Calculated properties

Crystal  Space group  System  Method  Remark  Result  measured
Mg5SSe2Te2  Imm2, orthorhombic  -  DFT (r2SCAN)  -  ρ_calc 3.342 g cm⁻³; average nearest-neighbor distance 2.597 Å; lattice parameter a 4.324 Å; lattice constant b 4.326 Å; cell length c 30.10 Å; average Mg-site bond length (4 nearest neighbors) 2.639 Å  -
In4AlN2As3  C2, monoclinic  -  DFT-PBEsol  -  ρ_calc 5.898 g cm⁻³; average nearest-neighbor distance 2.215 Å; lattice parameter a 11.85 Å; lattice constant b 5.615 Å; cell length c 8.585 Å; lattice parameter β (conventional cell) 133.2 degrees  -
MoCoSiGe  Pmm2, orthorhombic  -  DFT-PBE  -  ρ_calc 7.986 g cm⁻³; average nearest-neighbor distance 2.505 Å; lattice parameter a 3.084 Å; lattice constant b 4.183 Å; cell length c 12.36 Å; average Co-site bond length (14 nearest neighbors) 2.738 Å  -
GeBi2S2Te2  R3m  -  rev-vdW-DF2  -  ρ_calc 6.979 g cm⁻³; average nearest-neighbor distance 2.856 Å; lattice parameter a 4.128 Å; cell length c 39.17 Å; average Bi-site bond length (6 nearest neighbors) 3.187 Å  -
Mg2Cd2HgTe5  R3m, rhombohedral  -  DFT-PBEsol  -  ρ_calc 5.436 g cm⁻³; average nearest-neighbor distance 2.801 Å; lattice parameter a 4.588 Å; cell length c 55.92 Å; average Te-site bond length (4 nearest neighbors) 2.805 Å  -
Hf2ZrNbO8  Pmm2, orthorhombic  -  DFT-PBEsol  -  ρ_calc 8.599 g cm⁻³; average nearest-neighbor distance 2.058 Å; lattice parameter a 3.559 Å; lattice constant b 3.559 Å; cell length c 10.20 Å; average Nb-site bond length (4 nearest neighbors) 2.040 Å  -
anatase hafnium oxide  I41/amd, tetragonal  -  DFT-PBEsol  -  ρ_calc 8.476 g cm⁻³; cell length c 10.49 Å  HfO2 (phase not stated): density 10.108 g/cm³ (X-ray diffraction)
TiPtSi  F-43m, cubic  -  DFT-PBE  -  ρ_calc 8.784 g cm⁻³; average nearest-neighbor distance 2.553 Å; lattice parameter a 5.896 Å; average Si-site bond length (4 nearest neighbors) 2.553 Å  -
InBAsSb  Pmm2, orthorhombic  -  DFT-PBEsol  -  ρ_calc 5.907 g cm⁻³; average nearest-neighbor distance 2.276 Å; lattice parameter a 3.336 Å; lattice constant b 4.021 Å; cell length c 6.755 Å; average B-site bond length (4 nearest neighbors) 2.203 Å  -
MnZnTe2  R3m, rhombohedral  -  DFT-PBEsol  not the ground state  ρ_calc 5.345 g cm⁻³; average nearest-neighbor distance 2.651 Å; lattice parameter a 4.350 Å; cell length c 21.36 Å; average Zn-site bond length (4 nearest neighbors) 2.649 Å  -
KLaO2  R-3m  -  DFT-PBEsol  -  ρ_calc 4.788 g cm⁻³; average nearest-neighbor distance 2.543 Å; lattice parameter a 3.690 Å; cell length c 18.53 Å; average K-site bond length (6 nearest neighbors) 2.856 Å  density 4.68 g/cm³ (α-NaFeO2 type, powder, directly measured, not X-ray density), a = 3.7, c = 18.71 Å (α-NaFeO2 type, X-ray powder diffraction)
SnCSi2O8  Imm2, orthorhombic  -  DFT-PBEsol  -  ρ_calc 4.399 g cm⁻³; average nearest-neighbor distance 1.578 Å; lattice parameter a 5.769 Å; lattice constant b 6.138 Å; cell length c 6.714 Å; average C-site bond length (6 nearest neighbors) 2.019 Å  -
Ta4WN5  P-6m2, hexagonal  -  DFT (r2SCAN)  -  ρ_calc 15.17 g cm⁻³; average nearest-neighbor distance 2.215 Å; lattice parameter a 2.932 Å; cell length c 14.38 Å; average W-site bond length (6 nearest neighbors) 2.197 Å  -
YCrO3 (yttrium chromite)  R3c, rhombohedral  -  DFT-PBE  -  ρ_calc 5.534 g cm⁻³; average nearest-neighbor distance 2.032 Å; lattice parameter a 5.430 Å; cell length c 13.32 Å; average Cr-site bond length (6 nearest neighbors) 1.992 Å  YCrO3 (perovskite, Pnma): density 5.746 g/cm³ (from unit-cell volume)
Ag2SbPS4  C2/m  -  DFT-PBEsol  -  ρ_calc 5.559 g cm⁻³; average nearest-neighbor distance 2.585 Å; lattice parameter a 12.34 Å; lattice constant b 3.749 Å; cell length c 6.522 Å; lattice parameter β (conventional cell) 100.3 degrees  -
chalcopyrite zinc tin phosphide  I-42d, tetragonal  -  DFT-PBEsol  -  ρ_calc 4.579 g cm⁻³; average nearest-neighbor distance 2.401 Å; lattice parameter a 5.624 Å; cell length c 11.29 Å; average Sn-site bond length (4 nearest neighbors) 2.518 Å  density 4.527 g/cm³ (chalcopyrite, X-ray), a = 5.651, c = 11.302 Å (chalcopyrite, ordered, X-ray diffraction)
RuRh  P2/m, monoclinic  -  DFT-PBE  -  ρ_calc 12.15 g cm⁻³; average nearest-neighbor distance 2.679 Å; lattice parameter a 4.689 Å; lattice constant b 2.695 Å; cell length c 6.620 Å; lattice parameter β (conventional cell) 90.11 degrees  -
LaHg2  P6/mmm  -  DFT-PBEsol  -  ρ_calc 11.82 g cm⁻³; average nearest-neighbor distance 3.049 Å; lattice parameter a 4.996 Å; cell length c 3.511 Å; average Hg-site bond length (3 nearest neighbors) 2.885 Å  a = 4.958, c = 3.64 Å (diffraction)
LiLaO2  C2/m  -  DFT-PBEsol  -  ρ_calc 4.218 g cm⁻³; average nearest-neighbor distance 1.944 Å; lattice parameter a 6.471 Å; lattice constant b 3.736 Å; cell length c 6.178 Å; lattice parameter β (conventional cell) 110.4 degrees  -
WO3  Pm-3m  -1% uniaxial strain along [110]  DFT-PBE  -  ρ_calc 6.889 g cm⁻³; average nearest-neighbor distance 1.911 Å; shortest bond length from O to its first coordination sphere 1.910 Å; longest center-to-vertex distance in the O coordination polyhedron 1.914 Å; ⟨ε⊥⟩ 0.338 %  unstrained WO3 (P21/c): density 7.16 g/cm³ (crystalline, approximate)
TaReS2Se2  P-6m2  -  rev-vdW-DF2  -  ρ_calc 8.435 g cm⁻³; average nearest-neighbor distance 2.501 Å; lattice parameter a 3.328 Å; cell length c 12.09 Å; average Re-site bond length (6 nearest neighbors) 2.525 Å  -
B33 CuZr  -  -  DFT-PBEsol  -  ρ_calc 7.586 g cm⁻³; average nearest-neighbor distance 2.617 Å; lattice parameter a 3.192 Å; lattice constant b 10.40 Å; cell length c 4.082 Å; closest interatomic contact involving copper 2.505 Å  CuZr (amorphous, metallic glass): density 7.33 g/cm³
SrCaCd4P4  C2/m  -  DFT (r2SCAN)  -  ρ_calc 5.012 g cm⁻³; average nearest-neighbor distance 2.708 Å; lattice parameter a 16.19 Å; lattice constant b 4.325 Å; cell length c 7.485 Å; lattice parameter β (conventional cell) 117.5 degrees  -
Ta3AlC2  P63/mmc  -  DFT-PBE  -  ρ_calc 12.28 g cm⁻³; average nearest-neighbor distance 2.310 Å; lattice parameter a 3.102 Å; cell length c 19.27 Å; Ta-site bond distance averaged over the first neighbor shell 2.208 Å  density 12.2 g/cm³ (theoretical density from lattice parameters), a = 3.09, c = 19.135 Å (293 K, diffraction)
PdCo2  P-3m1, trigonal  -  DFT-PBE  -  ρ_calc 9.875 g cm⁻³; average nearest-neighbor distance 2.495 Å; lattice parameter a 2.629 Å; cell length c 6.301 Å; average Pd-site bond length (12 nearest neighbors) 2.652 Å  -
Ta3Se8  R-3, rhombohedral  -  DFT-PBEsol  -  ρ_calc 7.598 g cm⁻³; average nearest-neighbor distance 2.518 Å; lattice parameter a 9.127 Å; cell length c 10.67 Å; average Ta-site bond length (6 nearest neighbors) 2.564 Å  -
Pt3Cd  Pm-3m  -  DFT-PBE  doubtful  ρ_calc 17.56 g cm⁻³  -
HfVO4  R-3m, rhombohedral  -  DFT-PBEsol  -  ρ_calc 8.447 g cm⁻³; average nearest-neighbor distance 2.060 Å; lattice parameter a 3.465 Å; cell length c 16.65 Å; average V-site bond length (8 nearest neighbors) 2.068 Å  -
In3AlO6  R32, rhombohedral  R3 site ordering, fraction of unlike pairs = 38%  DFT-PBEsol  -  ρ_calc 6.666 g cm⁻³; average nearest-neighbor distance 2.013 Å; lattice parameter a 5.338 Å; cell length c 28.31 Å  -
AuGaPAs  Pm, monoclinic  -  DFT-PBE  -  ρ_calc 6.867 g cm⁻³; average nearest-neighbor distance 2.399 Å; lattice parameter a 6.010 Å; lattice constant b 3.891 Å; cell length c 11.56 Å; lattice parameter β (conventional cell) 90.35 degrees  -
Sb2Se3 (antimony selenide)  P21/m, monoclinic  -  DFT (r2SCAN)  -  ρ_calc 5.359 g cm⁻³; average nearest-neighbor distance 2.697 Å; lattice parameter a 6.814 Å; lattice constant b 4.023 Å; cell length c 10.93 Å; lattice parameter β (conventional cell) 96.55 degrees  Sb2Se3 (orthorhombic, Pnma): density 5.81 g/cm³ (298 K)
Mg2Zn3STe4  Cm, monoclinic  -  DFT-PBE  -  ρ_calc 4.491 g cm⁻³; average nearest-neighbor distance 2.581 Å; lattice parameter a 14.37 Å; lattice constant b 4.360 Å; cell length c 10.64 Å; lattice parameter β (conventional cell) 119.1 degrees  -